Relaxed structures from a DFT study of Br on O's site in TiO2 (I41/amd)

They can include metastable forms and reference structures, such as a clean host or a free molecule. Learned potentials proposed many of the starting structures, and made any amorphous part.

A periodic cell (BrO47Ti24, charge +5), relaxed in r2SCAN with forces of up to 0.26 eV/Å left:
72
Lattice="0 0 9.58 -7.5551 7.5551 0 -9.4438 -1.8888 4.79" pbc="T T T"
Br -1.875 0.87 1.134
Ti -3.923 3 1.193
Ti -7.368 6.333 1.365
O -9.457 6.503 1.416
O -5.713 2.832 1.559
O -7.561 2.791 3.133
O -3.763 2.915 3.139
O -11.333 6.516 3.155
O -7.563 6.552 3.18
Ti -9.445 2.954 3.526
Ti -5.701 -0.986 3.607
Ti -5.677 2.788 3.59
Ti -9.494 6.633 3.62
O -5.643 0.914 3.966
O -1.946 0.953 3.979
O -13.19 4.695 3.976
O -9.434 4.744 3.985
O -5.648 4.677 3.998
O -9.42 0.987 4.052
O -9.29 -1.511 5.179
O -9.437 6.648 5.538
O -5.668 -0.97 5.559
O -5.706 2.792 5.559
O -13.158 2.863 5.559
O -9.39 2.94 5.615
Ti -5.666 0.933 5.938
Ti -1.88 0.973 5.943
Ti -9.332 1.229 5.997
Ti -13.129 4.748 5.987
Ti -5.636 4.68 5.973
Ti -9.392 4.846 6.018
O -11.327 0.97 6.191
O -7.555 0.84 6.33
O -7.526 4.693 6.345
O -3.782 0.962 6.38
O -15.007 4.54 6.435
O -11.272 4.728 6.41
O -9.482 0.86 7.876
O -5.688 0.877 7.943
O -1.851 0.866 7.894
O -13.155 4.748 7.989
O -5.678 4.746 7.986
O -9.362 4.931 7.983
Ti -7.562 0.76 8.327
Ti -3.811 0.933 8.258
Ti -7.523 4.407 8.273
Ti -11.35 1.004 8.394
Ti -14.99 4.63 8.413
Ti -11.262 4.741 8.363
O -7.631 2.689 8.674
O -11.201 2.856 8.74
O -7.586 -1.034 8.762
O -3.822 2.754 8.836
O -11.345 6.662 8.867
O -7.523 4.679 10.171
O -7.574 0.899 10.315
O -11.345 0.954 10.315
O -15.059 4.674 10.379
O -11.441 4.655 10.361
Ti -7.577 -1.025 10.738
O -3.709 0.931 10.719
Ti -7.592 2.708 10.751
Ti -11.346 2.796 10.779
Ti -11.509 6.422 10.789
O -9.44 -0.876 11.099
O -5.717 -0.881 11.173
O -13.217 2.746 11.19
O -9.445 2.897 11.162
O -7.586 -1.077 12.723
O -11.319 2.775 12.747
Ti -9.419 -0.714 13.028
Ti -13.213 2.829 13.143

A periodic cell (BrO47Ti24, charge +5), relaxed in r2SCAN with forces of up to 0.19 eV/Å left:
72
Lattice="0 0 9.58 -7.5551 7.5551 0 -9.4438 -1.8888 4.79" pbc="T T T"
Ti -3.795 2.833 1.151
Ti -7.507 6.334 1.246
O -5.674 2.78 1.576
O -9.368 6.664 1.615
O -11.361 6.539 3.138
O -7.573 2.68 3.162
O -3.834 2.879 3.158
O -7.525 6.524 3.325
Ti -9.463 2.773 3.537
Ti -9.598 6.433 3.541
Ti -5.673 -0.995 3.575
Ti -5.712 2.753 3.579
O -1.94 0.942 3.767
O -9.429 4.632 3.939
O -5.618 0.9 3.972
O -5.675 4.645 3.976
O -13.162 4.699 3.972
O -9.438 0.75 4.214
O -5.706 -0.98 5.541
O -9.449 6.64 5.466
O -13.209 2.819 5.563
O -5.725 2.803 5.574
O -9.387 2.901 5.603
Ti -5.673 0.891 5.918
Ti -13.159 4.694 5.936
Ti -1.978 0.978 5.955
Ti -9.45 1.2 6.04
Ti -5.632 4.666 5.974
Ti -9.415 4.833 6.001
O -3.789 0.908 6.322
O -11.298 0.935 6.416
O -7.585 0.871 6.408
O -15.1 4.713 6.415
O -11.28 4.756 6.362
O -7.514 4.826 6.401
O -1.884 0.941 7.88
O -5.599 0.982 7.931
O -13.124 4.652 7.946
O -9.385 4.83 7.953
O -5.647 4.778 7.969
O -9.432 1.01 8.117
Br -9.422 -0.956 8.236
Ti -7.363 1.115 8.33
Ti -7.493 4.774 8.333
Ti -3.732 0.971 8.37
Ti -11.511 1.102 8.365
Ti -14.888 4.529 8.359
Ti -11.246 4.774 8.373
O -7.473 -0.964 8.549
O -7.517 2.907 8.733
O -3.774 2.831 8.763
O -11.283 2.883 8.768
O -11.324 6.628 8.763
O -7.513 6.782 8.997
O -11.386 0.921 10.296
O -7.51 0.89 10.254
O -3.713 0.951 10.335
O -15.021 4.722 10.287
O -7.563 4.634 10.396
O -11.241 4.726 10.363
Ti -7.426 -1.005 10.747
Ti -11.284 6.638 10.711
Ti -7.538 2.7 10.787
Ti -11.323 2.862 10.763
O -9.422 -0.945 11.108
O -5.615 -0.927 11.109
O -9.436 2.729 11.185
O -13.2 2.828 11.164
O -7.521 -0.984 12.672
O -11.307 2.738 12.757
Ti -9.426 -0.95 12.939
Ti -13.199 2.821 13.152

A periodic cell (BrO95Ti48, charge +5), relaxed in r2SCAN:
144
Lattice="0 -7.5551 9.58 0 7.5551 9.58 -11.3326 -7.5551 0" pbc="T T T"
O -3.737 -2.834 0.779
Ti -7.526 -4.733 1.153
O -5.663 -4.72 1.568
O -1.86 -0.927 1.651
O -7.494 -4.677 3.171
O -3.766 -4.726 3.155
O -3.856 -0.998 3.172
O -0.008 -1.025 3.352
Br -0.005 0.939 3.466
Ti -9.25 -8.663 3.601
Ti -5.595 -4.719 3.595
Ti -9.251 -4.569 3.6
Ti -2.1 -1.104 3.602
O -9.39 -6.615 3.778
O -1.963 0.94 3.785
O -5.674 -6.615 3.978
O -1.912 -2.891 3.984
O -5.675 -2.838 3.997
O -9.406 -8.481 5.529
O -9.405 -4.749 5.528
O -1.943 -0.927 5.53
O -1.94 2.807 5.53
O -5.636 -4.724 5.565
O -1.881 -4.728 5.578
O -5.711 -0.951 5.565
Ti -5.674 -6.615 5.947
Ti -9.434 -10.428 6.008
Ti -9.391 -6.617 6.042
Ti -1.916 -2.869 6.004
Ti -9.433 -2.808 6.005
Ti -5.675 -2.838 5.974
Ti -1.956 0.94 6.038
O -7.541 -6.615 6.361
O -3.794 -6.614 6.381
O -7.567 -2.866 6.39
O -3.78 -2.811 6.39
O -0.008 -2.775 6.389
O -3.805 0.939 6.361
O -0.007 0.94 6.366
O -0.008 4.661 6.393
O -9.441 -6.614 7.935
O -1.905 0.944 7.935
O -9.471 -10.499 7.974
O -5.674 -6.614 7.965
O -1.908 -6.62 7.952
O -1.879 -2.944 7.972
O -5.674 -2.838 7.976
O -9.469 -2.731 7.972
O -5.672 0.939 7.965
O -1.879 4.825 7.974
Ti -0.01 -2.768 8.321
Ti -0.009 0.946 8.283
Ti -0.009 4.661 8.324
Ti -7.55 -10.394 8.376
Ti -7.512 -6.615 8.389
Ti -3.796 -6.615 8.381
Ti -7.55 -2.838 8.377
Ti -3.8 -2.838 8.376
Ti -7.552 0.938 8.38
Ti -3.833 0.94 8.388
O -0.008 -0.955 8.727
O -0.006 2.844 8.731
O -7.596 -8.512 8.757
O -3.816 -8.498 8.783
O -7.596 -4.72 8.759
O -3.811 -4.733 8.782
O -3.75 -0.956 8.757
O -7.534 -0.943 8.784
O -3.753 2.836 8.759
O -0.007 -4.935 9.035
O -0.007 6.797 9.031
O -7.547 -6.617 10.336
O -3.8 0.94 10.336
O -0.009 0.94 10.289
O -7.609 -10.398 10.357
O -3.755 -6.616 10.37
O -7.609 -2.836 10.359
O -3.742 -2.842 10.358
O -0.01 -2.757 10.362
O -7.592 0.939 10.37
O -0.006 4.636 10.374
Ti -7.569 -8.512 10.735
Ti -3.824 -8.5 10.734
Ti -7.569 -4.724 10.736
Ti -3.824 -4.731 10.733
Ti -3.779 -0.952 10.735
Ti -7.524 -0.946 10.734
Ti -3.78 2.834 10.736
Ti -0.008 -4.461 10.829
Ti -0.008 -0.861 10.782
Ti -0.009 2.738 10.785
Ti -0.009 6.338 10.834
O -5.686 -8.512 11.148
O -5.686 -4.723 11.148
O -5.663 -0.955 11.148
O -9.489 -12.302 11.229
O -9.464 -8.463 11.164
O -9.463 -4.774 11.166
O -1.86 -4.748 11.231
O -9.49 -0.928 11.231
O -1.885 -0.908 11.164
O -1.886 2.783 11.166
O -7.584 -8.505 12.734
O -7.583 -4.726 12.734
O -3.766 -0.949 12.734
O -0.008 -0.909 12.74
O -0.008 2.791 12.743
O -3.857 -4.675 12.752
O -7.493 -0.998 12.753
O -0.008 -4.655 12.93
Ti -9.458 -8.46 13.144
Ti -9.457 -4.771 13.144
Ti -1.892 -0.907 13.145
Ti -1.891 2.784 13.146
Ti -5.755 -8.51 13.175
Ti -5.754 -4.72 13.175
Ti -2.1 -4.571 13.18
Ti -5.595 -0.956 13.175
O -9.441 -10.339 13.563
O -9.424 -6.616 13.579
O -5.674 -6.616 13.558
O -9.438 -2.892 13.563
O -5.675 -2.838 13.577
O -1.909 -2.785 13.564
O -1.924 0.939 13.578
O -5.712 -4.725 15.146
O -5.635 -0.952 15.146
O -9.463 -8.504 15.157
O -9.465 -4.728 15.158
O -1.884 -0.949 15.156
Ti -5.674 -6.615 15.529
Ti -9.385 -6.619 15.561
Ti -5.674 -2.838 15.554
Ti -1.915 -2.805 15.586
Ti -1.962 0.941 15.561
O -0.007 0.938 15.928
O -7.552 -6.616 15.962
O -3.781 -2.866 15.971
O -7.569 -2.81 15.971
O -9.439 -6.621 17.532
O -5.675 -2.84 17.556
Ti -0.007 0.934 17.77
Ti -3.801 -2.837 17.957
O -7.538 -4.734 18.361

A periodic cell (BrO47Ti24, charge +6, atomic moments summing to 0.8 μB), relaxed in r2SCAN with forces of up to 0.16 eV/Å left:
72
Lattice="0 0 9.58 -7.5551 7.5551 0 -9.4438 -1.8888 4.79" pbc="T T T"
Ti -3.787 2.834 1.158
Ti -7.504 6.319 1.208
O -5.662 2.788 1.589
O -9.348 6.662 1.625
O -7.566 2.667 3.161
O -3.816 2.811 3.174
O -11.343 6.608 3.155
O -7.523 6.576 3.349
Ti -9.457 2.755 3.52
Ti -9.589 6.389 3.549
Ti -5.656 -1.003 3.581
Ti -5.703 2.725 3.588
O -1.8 0.943 3.764
O -9.413 4.621 3.925
O -5.64 0.888 3.986
O -5.667 4.624 3.974
O -13.145 4.699 3.975
O -9.437 0.752 4.192
O -5.719 -0.986 5.547
O -9.481 6.641 5.461
O -13.211 2.819 5.573
O -5.734 2.794 5.587
O -9.388 2.911 5.592
Ti -5.687 0.876 5.93
Ti -13.166 4.694 5.944
Ti -1.99 0.981 5.977
Ti -9.453 1.213 6.006
Ti -5.628 4.649 5.989
Ti -9.429 4.831 6.015
O -3.802 0.921 6.328
O -11.284 0.943 6.426
O -7.606 0.871 6.419
O -15.116 4.705 6.427
O -11.291 4.746 6.372
O -7.518 4.839 6.394
O -5.617 0.919 7.949
O -1.882 0.949 7.876
O -9.393 4.84 7.949
O -13.14 4.721 7.962
O -5.648 4.777 7.969
Br -9.423 -0.955 8.069
O -9.434 0.96 8.14
Ti -7.372 1.157 8.343
Ti -7.499 4.79 8.313
Ti -3.749 0.979 8.375
Ti -11.505 1.149 8.376
Ti -14.893 4.487 8.372
Ti -11.255 4.803 8.38
O -7.615 -0.964 8.549
O -7.534 2.919 8.721
O -3.786 2.832 8.766
O -11.291 2.905 8.766
O -11.298 6.642 8.774
O -7.514 6.781 8.974
O -7.478 0.887 10.249
O -11.401 0.922 10.287
O -3.705 0.956 10.34
O -15.005 4.722 10.281
O -7.56 4.622 10.387
O -11.234 4.734 10.374
Ti -11.271 6.651 10.72
Ti -7.414 -1.009 10.772
Ti -7.524 2.701 10.803
Ti -11.326 2.878 10.778
O -9.422 -0.946 11.07
O -5.601 -0.944 11.116
O -9.432 2.715 11.179
O -13.2 2.825 11.167
O -7.522 -0.989 12.67
O -11.306 2.74 12.758
Ti -9.426 -0.949 12.91
Ti -13.199 2.821 13.156

A periodic cell (BrO95Ti48, charge +6, atomic moments summing to 0.8 μB), relaxed in r2SCAN:
144
Lattice="0 -7.5551 9.58 0 7.5551 9.58 -11.3326 -7.5551 0" pbc="T T T"
O -3.722 -2.833 0.767
Ti -7.523 -4.732 1.136
O -5.667 -4.708 1.552
O -1.835 -0.935 1.646
O -3.761 -4.715 3.133
O -7.501 -4.732 3.165
O -3.84 -0.942 3.166
Br -0.004 0.94 3.287
O -0.005 -0.963 3.371
Ti -9.247 -8.698 3.597
Ti -5.589 -4.719 3.578
Ti -9.246 -4.532 3.595
Ti -2.096 -1.141 3.597
O -9.516 -6.615 3.758
O -1.827 0.941 3.761
O -5.641 -6.615 3.961
O -1.881 -2.901 3.958
O -5.671 -2.837 3.973
O -9.373 -8.478 5.506
O -9.372 -4.75 5.504
O -5.636 -4.722 5.546
O -5.702 -0.952 5.547
O -1.967 -0.924 5.506
O -1.965 2.805 5.506
O -1.879 -4.728 5.558
Ti -5.665 -6.614 5.926
Ti -9.42 -10.44 6.002
Ti -9.379 -6.614 6.043
Ti -1.917 -2.882 6.001
Ti -9.421 -2.793 6
Ti -5.669 -2.837 5.956
Ti -1.959 0.94 6.043
O -7.528 -6.614 6.341
O -3.811 0.942 6.341
O -0.003 0.94 6.293
O -3.788 -6.614 6.373
O -7.56 -2.856 6.375
O -3.779 -2.819 6.374
O -0.002 -2.756 6.363
O -0.003 4.636 6.363
O -9.44 -6.613 7.91
O -1.902 -6.614 7.943
O -1.899 0.941 7.91
O -9.463 -10.497 7.953
O -5.666 -6.613 7.952
O -1.875 -2.942 7.952
O -5.669 -2.836 7.965
O -9.463 -2.729 7.951
O -5.672 0.94 7.952
O -1.875 4.827 7.953
Ti -0.003 0.941 8.242
Ti -0.003 -2.75 8.283
Ti -0.003 4.632 8.283
Ti -7.539 -10.39 8.365
Ti -7.49 -6.612 8.374
Ti -3.787 -6.614 8.37
Ti -7.54 -2.834 8.365
Ti -3.799 -2.838 8.365
Ti -7.552 0.941 8.369
Ti -3.847 0.94 8.374
O -7.593 -8.509 8.741
O -7.594 -4.716 8.741
O -3.744 -0.957 8.741
O -0.002 -0.947 8.687
O -3.745 2.837 8.741
O -0.003 2.83 8.688
O -3.808 -8.495 8.773
O -3.808 -4.734 8.773
O -7.531 -0.94 8.773
O -0.004 -4.908 8.996
O -0.003 6.792 8.998
O -0.004 0.941 10.237
O -7.617 -10.396 10.347
O -7.524 -6.613 10.319
O -7.619 -2.831 10.348
O -3.723 -2.842 10.348
O -0.004 -2.732 10.334
O -3.815 0.94 10.319
O -0.004 4.614 10.335
O -3.731 -6.615 10.361
O -7.609 0.941 10.36
Ti -7.561 -8.508 10.716
Ti -3.817 -8.497 10.717
Ti -7.564 -4.72 10.716
Ti -3.819 -4.732 10.719
Ti -3.777 -0.954 10.716
Ti -7.522 -0.942 10.718
Ti -3.779 2.834 10.716
Ti -0.005 -4.435 10.772
Ti -0.002 -0.847 10.76
Ti -0.006 2.729 10.76
Ti -0.004 6.317 10.773
O -5.674 -8.521 11.133
O -9.458 -8.443 11.141
O -9.459 -4.787 11.142
O -5.674 -4.708 11.133
O -5.667 -0.966 11.133
O -1.882 -0.89 11.141
O -1.883 2.767 11.141
O -9.506 -12.293 11.223
O -1.834 -4.739 11.226
O -9.507 -0.936 11.227
O -7.58 -8.51 12.713
O -7.58 -4.716 12.714
O -3.839 -4.728 12.747
O -3.761 -0.957 12.713
O -7.502 -0.943 12.746
O -0.004 -0.887 12.713
O -0.005 2.772 12.714
O -0.003 -4.71 12.948
Ti -9.454 -8.443 13.116
Ti -9.453 -4.783 13.116
Ti -1.889 -0.891 13.116
Ti -1.888 2.77 13.117
Ti -5.753 -8.509 13.159
Ti -5.752 -4.719 13.159
Ti -2.093 -4.532 13.177
Ti -5.59 -0.954 13.159
O -9.459 -10.327 13.537
O -5.699 -6.613 13.541
O -9.459 -2.902 13.539
O -1.88 -2.772 13.538
O -9.412 -6.614 13.566
O -5.67 -2.837 13.554
O -1.929 0.941 13.565
O -9.459 -8.502 15.137
O -9.458 -4.728 15.139
O -5.704 -4.722 15.127
O -5.634 -0.952 15.127
O -1.881 -0.946 15.138
Ti -5.673 -6.614 15.506
Ti -5.669 -2.837 15.535
Ti -9.375 -6.617 15.551
Ti -1.918 -2.791 15.582
Ti -1.963 0.942 15.55
O -0.003 0.94 15.912
O -7.551 -6.616 15.952
O -3.779 -2.86 15.955
O -7.559 -2.816 15.954
O -9.437 -6.614 17.523
O -5.669 -2.835 17.545
Ti -0.003 0.941 17.745
Ti -3.799 -2.837 17.946
O -7.531 -4.733 18.352

A periodic cell (BrO47Ti24, charge +6, net moment 1 μB), relaxed in HSE06:
72
Lattice="0 0 9.58 -7.5551 7.5551 0 -9.4438 -1.8888 4.79" pbc="T T T"
Ti -3.783 2.837 1.157
Ti -7.508 6.291 1.206
O -5.659 2.785 1.596
O -9.357 6.625 1.636
O -7.561 2.678 3.147
O -3.809 2.814 3.163
O -11.344 6.598 3.15
O -7.526 6.596 3.335
Ti -9.461 2.775 3.508
Ti -9.598 6.383 3.548
Ti -5.655 -1.002 3.591
Ti -5.699 2.728 3.584
O -1.771 0.939 3.761
O -9.417 4.629 3.931
O -5.64 0.895 3.999
O -5.656 4.63 3.983
O -13.155 4.7 3.99
O -9.435 0.747 4.204
O -5.725 -0.978 5.538
O -9.49 6.645 5.456
O -13.207 2.821 5.559
O -5.714 2.804 5.57
O -9.403 2.921 5.576
Ti -5.683 0.887 5.929
Ti -13.171 4.696 5.944
Ti -1.998 0.988 5.997
Ti -9.45 1.243 5.996
Ti -5.624 4.651 5.988
Ti -9.44 4.847 6.017
O -3.801 0.922 6.341
O -7.6 0.914 6.426
O -11.279 0.965 6.435
O -15.122 4.677 6.437
O -11.299 4.754 6.382
O -7.521 4.824 6.403
O -5.613 0.924 7.943
O -1.885 0.953 7.871
O -9.395 4.834 7.935
O -13.145 4.715 7.953
O -5.649 4.77 7.955
Br -9.419 -0.957 8.067
O -9.43 0.938 8.122
Ti -7.361 1.156 8.337
Ti -7.495 4.766 8.298
Ti -3.75 0.979 8.381
Ti -11.509 1.158 8.372
Ti -14.89 4.481 8.37
Ti -11.259 4.802 8.376
O -7.633 -0.962 8.543
O -7.527 2.906 8.725
O -3.781 2.83 8.78
O -11.296 2.899 8.773
O -11.298 6.635 8.788
O -7.518 6.777 8.991
O -7.471 0.888 10.245
O -11.406 0.914 10.274
O -3.697 0.955 10.329
O -14.999 4.731 10.271
O -7.556 4.613 10.37
O -11.252 4.728 10.358
Ti -11.276 6.644 10.718
Ti -7.406 -1.014 10.788
Ti -7.518 2.685 10.807
Ti -11.332 2.877 10.775
O -9.423 -0.948 11.109
O -5.603 -0.941 11.131
O -9.435 2.724 11.191
O -13.201 2.825 11.182
O -7.516 -0.994 12.662
O -11.304 2.751 12.743
Ti -9.425 -0.955 12.921
Ti -13.199 2.821 13.16

A periodic cell (BrO47Ti24, charge +5), relaxed in HSE06 with forces of up to 0.19 eV/Å left:
72
Lattice="0 0 9.58 -7.5551 7.5551 0 -9.4438 -1.8888 4.79" pbc="T T T"
Ti -3.79 2.835 1.149
Ti -7.509 6.309 1.239
O -5.669 2.778 1.586
O -9.374 6.631 1.626
O -3.83 2.872 3.148
O -11.365 6.54 3.133
O -7.571 2.693 3.152
O -7.529 6.542 3.313
Ti -9.467 2.793 3.533
Ti -9.608 6.438 3.537
Ti -5.676 -0.994 3.582
Ti -5.712 2.758 3.579
O -1.926 0.941 3.766
O -9.438 4.64 3.948
O -5.623 0.906 3.986
O -13.168 4.7 3.987
O -5.66 4.651 3.988
O -9.435 0.736 4.227
O -5.711 -0.974 5.531
O -13.206 2.819 5.55
O -9.463 6.639 5.462
O -5.71 2.809 5.559
O -9.4 2.909 5.59
Ti -5.669 0.899 5.916
Ti -13.162 4.694 5.936
Ti -1.985 0.983 5.961
Ti -9.447 1.224 6.03
Ti -5.628 4.666 5.974
Ti -9.423 4.846 6.003
O -3.788 0.913 6.33
O -7.579 0.91 6.416
O -11.293 0.955 6.425
O -15.104 4.688 6.425
O -11.285 4.76 6.374
O -7.516 4.811 6.412
O -1.891 0.945 7.867
O -5.595 0.98 7.925
O -13.128 4.656 7.937
O -9.389 4.82 7.941
O -5.649 4.772 7.956
O -9.428 0.991 8.103
Br -9.416 -0.958 8.261
Ti -7.354 1.111 8.325
Ti -7.491 4.753 8.324
Ti -3.731 0.972 8.374
Ti -11.515 1.105 8.359
Ti -14.886 4.53 8.354
Ti -11.249 4.771 8.371
O -7.483 -0.962 8.544
O -7.507 2.898 8.742
O -3.772 2.832 8.776
O -11.292 2.878 8.778
O -11.32 6.623 8.776
O -7.517 6.79 9.011
O -7.499 0.891 10.249
O -11.392 0.916 10.283
O -3.707 0.948 10.322
O -15.014 4.726 10.276
O -11.256 4.721 10.348
O -7.559 4.624 10.382
Ti -11.285 6.63 10.707
Ti -7.416 -1.011 10.754
Ti -7.531 2.685 10.793
Ti -11.326 2.859 10.762
O -9.422 -0.946 11.133
O -5.614 -0.929 11.119
O -9.436 2.74 11.199
O -13.2 2.827 11.179
O -7.513 -0.988 12.658
O -11.306 2.748 12.744
Ti -9.427 -0.953 12.937
Ti -13.2 2.823 13.153

A periodic cell (BrO47Ti24, charge +6, net moment 1 μB), relaxed in DD-RSH-CAM with forces of up to 0.11 eV/Å left:
72
Lattice="0 0 9.58 -7.5551 7.5551 0 -9.4438 -1.8888 4.79" pbc="T T T"
Ti -3.785 2.836 1.154
Ti -7.511 6.279 1.21
O -5.659 2.778 1.605
O -9.361 6.599 1.645
O -7.56 2.692 3.136
O -11.344 6.595 3.143
O -3.805 2.817 3.151
O -7.528 6.607 3.318
Ti -9.458 2.793 3.508
Ti -9.6 6.386 3.547
Ti -5.654 -0.999 3.594
Ti -5.693 2.731 3.582
O -1.764 0.939 3.758
O -9.421 4.638 3.94
O -5.644 0.899 4.009
O -5.65 4.632 3.993
O -13.166 4.701 4.001
O -9.434 0.744 4.22
O -9.487 6.648 5.45
O -5.722 -0.975 5.531
O -13.205 2.821 5.547
O -5.701 2.804 5.557
O -9.409 2.926 5.559
Ti -5.672 0.894 5.931
Ti -13.17 4.697 5.943
Ti -1.993 0.985 6.004
Ti -9.447 1.255 5.999
Ti -5.622 4.653 5.988
Ti -9.44 4.844 6.014
O -7.596 0.939 6.434
O -3.796 0.923 6.356
O -11.275 0.982 6.445
O -15.126 4.66 6.446
O -11.298 4.758 6.391
O -7.522 4.812 6.41
O -5.613 0.929 7.935
O -1.883 0.954 7.866
O -13.149 4.712 7.941
O -9.396 4.826 7.924
O -5.65 4.762 7.942
Br -9.419 -0.957 8.065
O -9.427 0.928 8.104
Ti -7.359 1.153 8.335
Ti -7.496 4.746 8.297
Ti -3.751 0.976 8.383
Ti -11.508 1.162 8.37
Ti -14.89 4.477 8.368
Ti -11.263 4.799 8.373
O -7.647 -0.962 8.539
O -7.525 2.896 8.733
O -3.776 2.828 8.791
O -11.303 2.898 8.783
O -11.301 6.631 8.797
O -7.52 6.779 9.007
O -7.472 0.884 10.237
O -11.402 0.907 10.262
O -3.693 0.952 10.321
O -15.001 4.738 10.259
O -11.262 4.727 10.344
O -7.55 4.608 10.352
Ti -11.286 6.637 10.719
Ti -7.412 -1.01 10.796
Ti -7.517 2.688 10.805
Ti -11.334 2.876 10.776
O -9.423 -0.95 11.13
O -5.607 -0.942 11.147
O -9.434 2.731 11.199
O -13.2 2.824 11.193
O -7.518 -0.991 12.657
O -11.303 2.762 12.731
Ti -9.425 -0.956 12.937
Ti -13.199 2.821 13.161

A periodic cell (BrO47Ti24, charge +5), relaxed in DD-RSH-CAM with forces of up to 0.13 eV/Å left:
72
Lattice="0 0 9.58 -7.5551 7.5551 0 -9.4438 -1.8888 4.79" pbc="T T T"
Ti -3.792 2.834 1.147
Ti -7.514 6.293 1.241
O -5.67 2.776 1.595
O -9.377 6.604 1.638
O -7.567 2.712 3.14
O -3.824 2.864 3.135
O -11.364 6.551 3.125
O -7.53 6.556 3.307
Ti -9.464 2.822 3.527
Ti -9.613 6.448 3.54
Ti -5.671 -0.992 3.585
Ti -5.703 2.76 3.577
O -1.909 0.94 3.772
O -5.637 0.909 3.997
O -13.176 4.7 3.997
O -9.442 4.655 3.955
O -5.648 4.653 3.997
O -9.434 0.729 4.243
O -5.711 -0.971 5.522
O -13.204 2.821 5.539
O -5.697 2.811 5.546
O -9.462 6.643 5.46
O -9.405 2.916 5.566
Ti -5.661 0.906 5.919
Ti -13.163 4.697 5.935
Ti -1.986 0.982 5.968
Ti -9.446 1.241 6.029
Ti -5.626 4.669 5.974
Ti -9.427 4.843 6
O -3.786 0.918 6.342
O -7.579 0.937 6.426
O -11.289 0.972 6.436
O -15.111 4.668 6.436
O -11.287 4.759 6.382
O -7.518 4.8 6.417
O -1.887 0.948 7.861
O -5.594 0.97 7.919
O -13.132 4.666 7.926
O -9.389 4.807 7.928
O -5.65 4.764 7.944
O -9.424 0.98 8.093
Br -9.411 -0.957 8.247
Ti -7.347 1.101 8.325
Ti -7.492 4.724 8.318
Ti -3.733 0.967 8.374
Ti -11.515 1.105 8.358
Ti -14.883 4.527 8.355
Ti -11.253 4.767 8.368
O -7.504 -0.963 8.546
O -7.504 2.883 8.749
O -3.768 2.829 8.786
O -11.304 2.874 8.787
O -11.309 6.619 8.786
O -7.521 6.793 9.03
O -7.498 0.889 10.245
O -11.387 0.913 10.273
O -3.702 0.946 10.312
O -15.017 4.733 10.267
O -11.265 4.72 10.334
O -7.554 4.619 10.36
Ti -11.296 6.624 10.706
Ti -7.419 -1.006 10.763
Ti -7.53 2.689 10.791
Ti -11.33 2.859 10.761
O -5.618 -0.935 11.132
O -9.423 -0.949 11.153
O -9.437 2.746 11.204
O -13.201 2.825 11.19
O -7.515 -0.987 12.652
O -11.303 2.76 12.732
Ti -9.426 -0.956 12.953
Ti -13.199 2.82 13.154
